Simulation summary

With r2SCAN+D3(BJ), we obtain for CaCO3 (C2/m) a volume of 11.7 Å³ per atom. When CaCO3 (R-3c) is measured, the volume is 12.26 Å³/atom (diffraction).